compound; symmetry; case; theory; calculated smallest direct gap [eV]; expt.
Janus SnSSe; -; nanosheet, 2 layers; HSE06@PBE; 1.877; -
GaBSb2; R3m; (11-20) surface, 8.0 Å film; DFT-LDA; 0.701; -
Ge3Si; P3m1; (11-20) surface, 12.0 Å film, hydrogen-capped; DFT (PBE); 0.987; -
GaAl₂N₃; P3̄m1; -; r2SCAN meta-GGA; 4.768; GaAl2N3 (alloy, P63mc): band gap = 4.87 eV (film, optical transmittance and reflectance)